{"formula": "CO2", "sg": "Pnma", "xc": "rev-vdW-DF2", "computed band-gap energy [eV]": 6.67}
{"formula": "C7Si", "sg": "P-4m2", "xc": "hybrid DFT (HSE06)", "computed band-gap energy [eV]": 2.49}
{"formula": "gamma-bismuth stannate", "case": "[110] axis strained by +2%, remaining dimensions unchanged", "xc": "DFT (LDA)", "computed band-gap energy [eV]": 2.67, "experiment": "unstrained Bi2Sn2O7 (phase not stated): optical gap = 2.75 eV (Tauc plot, hydrothermal powder, UV-vis diffuse reflectance)"}
{"formula": "magnesium indium selenide", "sg": "I422", "case": "pressurized to 4 GPa", "xc": "hybrid DFT (HSE06)", "computed band-gap energy [eV]": 0.63}
{"formula": "cadmium metastannate", "sg": "R32", "case": "R3-type order, 75% pairs of dissimilar atoms", "xc": "DFT (r2SCAN)", "computed band-gap energy [eV]": 1.18, "experiment": "CdSnO3 (Pnma): optical gap = 3.0 eV (at an unstated temperature)"}
{"formula": "MoV2O8", "sg": "Cmm2", "xc": "DFT (r2SCAN)", "computed band-gap energy [eV]": 1.11}
{"formula": "beta-molybdenum digermanide", "sg": "I4/mmm", "case": "(100)-plane biaxial strain: -2.4%", "xc": "hybrid DFT (HSE06)", "computed band-gap energy [eV]": 0.00, "experiment": "unstrained MoGe2 (phase not stated): band gap = 0 eV (metallic, no gap)"}
{"formula": "Sb4MnSe8", "sg": "R-3m", "case": "+2.4% biaxial strain in the (0001) plane, other dimensions held", "xc": "DFT-PBEsol", "computed band-gap energy [eV]": 0.00}
{"formula": "Ru6TiSi5", "sg": "Cmmm", "case": "uniaxially strained by +1% along [010]", "xc": "hybrid DFT (HSE06)", "computed band-gap energy [eV]": 0.00}
{"formula": "tungsten(VI) oxide", "sg": "P4/nmm", "xc": "DFT-PBEsol", "computed band-gap energy [eV]": 0.53, "experiment": "WO3 (P21/c): band gap = 2.6 eV (bulk)"}
{"formula": "CrB2", "sg": "R-3m", "case": "-2.4% biaxial strain in the (10-10) plane", "xc": "OFR2", "computed band-gap energy [eV]": 0.00, "experiment": "unstrained CrB2 (P6/mmm): band gap = 0 eV (a metal, no gap)"}
{"formula": "RhMn3Ti4", "sg": "P4/mmm", "xc": "DFT-PBEsol", "computed band-gap energy [eV]": 0.00}
{"formula": "Sb4TeSe3Cl4", "sg": "P3m1", "case": "-2.4% biaxial strain in (0001), no Poisson relaxation", "xc": "HSE06+D3", "remark": "doubtful: the k-points may have missed a band edge, or a crossing of bands", "computed band-gap energy [eV]": 1.63}
{"formula": "WNb7", "sg": "I4/mmm", "xc": "hybrid DFT (HSE06)", "computed band-gap energy [eV]": 0.00}
{"formula": "silane", "sg": "I-43m", "xc": "HSE06+D3", "computed band-gap energy [eV]": 8.27}
{"formula": "Sc2Sb2Se3Te3", "sg": "Pm", "xc": "HSE06+D3", "computed band-gap energy [eV]": 0.68}
{"formula": "Fe3CdN4", "sg": "Pc", "case": "cell parameters taken from MnFe3N4", "xc": "DFT-PBEsol", "computed band-gap energy [eV]": 0.00}
{"formula": "SiMnSe4", "sg": "C2/m", "case": "cell parameters taken from TiMnSe4", "xc": "DFT-PBEsol", "computed band-gap energy [eV]": 0.00}
{"formula": "Ga5Al3Se5S3", "sg": "P3m1", "case": "+1.5% uniaxial strain along [1-100]", "xc": "rSCAN", "computed band-gap energy [eV]": 1.44}
{"formula": "TiTa4Mn5", "sg": "P4/mmm", "xc": "hybrid DFT (HSE06)", "computed band-gap energy [eV]": 0.00}
{"formula": "Cu3AsS4", "sg": "P-43m", "case": "uniaxially strained by +1% along [001]", "xc": "DFT (r2SCAN)", "computed band-gap energy [eV]": 0.00, "experiment": "unstrained Cu3AsS4 (phase not stated): band gap = 1.24 eV (298 K)"}
{"formula": "WNbNaO6", "sg": "P-421m", "case": "(001)-plane biaxial strain: +0.5%", "xc": "DFT (r2SCAN)", "computed band-gap energy [eV]": 2.80}
{"formula": "ZnNi4Sc", "sg": "F-43m", "case": "(001)-plane biaxial strain: +0.75%", "xc": "hybrid DFT (HSE06)", "computed band-gap energy [eV]": 0.00}
{"formula": "C4Cl4S3", "sg": "P-1", "case": "+1.5% biaxial strain in (001), no Poisson relaxation", "xc": "HSE06+D3", "computed band-gap energy [eV]": 3.25}
{"formula": "CuRb4CsSb2", "sg": "R-3m", "case": "sheared by +1.5% between the [0001] and [1-100] axes", "xc": "hybrid DFT (HSE06)", "computed band-gap energy [eV]": 1.33}
{"formula": "AlGaN2", "sg": "P3m1", "case": "+2.4% uniaxial strain along [0001]", "xc": "GW (G0W0 from PBE)", "computed band-gap energy [eV]": 4.03}
{"formula": "C10H8As3O6Nb", "sg": "C2", "xc": "rVV10", "computed band-gap energy [eV]": 1.56}
{"formula": "monoclinic molybdenum ditelluride", "case": "sheared by +1.12% between the [001] and [010] axes", "xc": "r²SCAN+D3(BJ)", "computed band-gap energy [eV]": 0.00, "experiment": "MoTe2 (P21/m): band gap = 0.01 eV (film, 1 layer, Arrhenius fit of resistance near charge neutrality)"}
{"formula": "PdRhZr4P2", "sg": "Pm", "xc": "hybrid DFT (HSE06)", "computed band-gap energy [eV]": 0.00}
{"formula": "Sn2Zr2S7Se", "sg": "Cm", "xc": "DFT (r2SCAN)", "computed band-gap energy [eV]": 0.58}
{"formula": "Mg8SSe7", "sg": "P3m1", "case": "(0001)-plane biaxial strain: -3%", "xc": "hybrid DFT (HSE06)", "computed band-gap energy [eV]": 3.66}
{"formula": "BiYNa2Te4", "sg": "P2/m", "xc": "N12-SX", "computed band-gap energy [eV]": 1.97}